First-principles data

AuZn4 (I4/m) by r2SCAN+rVV10 => average volume per atom 14.4 A^3/atom
cubic K4SnSe4 (P-43n) by r2SCAN+rVV10 => average volume per atom 33.8 A^3/atom
monoclinic SrGe7N10 (Pc) by PBEsol => average volume per atom 14.0 A^3/atom
monoclinic CuCo4Rh2Te12 (C2/m) by r2SCAN+rVV10 => average volume per atom 22.3 A^3/atom
triclinic Bi7SnSi5O20(AsO4) (P1) by HSE06 => average volume per atom 14.9 A^3/atom
trigonal KAc2O2N (P-3m1) by PBE0 => average volume per atom 20.4 A^3/atom
monoclinic KLiO (C2/m) by HSE06 => average volume per atom 15.9 A^3/atom
cubic Cs3KGe11Si12 (Pm-3n) by r2SCAN+rVV10 => average volume per atom 22.1 A^3/atom
monoclinic Ac2Mo3S12 (C2/c) by r²SCAN => average volume per atom 27.4 A^3/atom
hexagonal V6MoSe14 (P63/m) by r2SCAN+D4 => average volume per atom 20.8 A^3/atom
LaBiMg17O20 (P21/m) by r2SCAN+U => average volume per atom 10.3 A^3/atom
CoNiGaGe2 (P3m1) by PBEsol => average volume per atom 13.6 A^3/atom
triclinic NaSi3BO8 (P-1) by r2SCAN+rVV10 => average volume per atom 11.3 A^3/atom [experiment: volume = 11.33 Å³/atom (diffraction)]
V2W2O11 (R-3m) by r2SCAN+D4 => average volume per atom 13.9 A^3/atom
triclinic ordered Mg0.2Hg0.8Se0.1S0.9 (P1) by r2SCAN+rVV10 => average volume per atom 23.1 A^3/atom
CaMo3F20 (P-1) by r2SCAN+U+rVV10 => average volume per atom 13.8 A^3/atom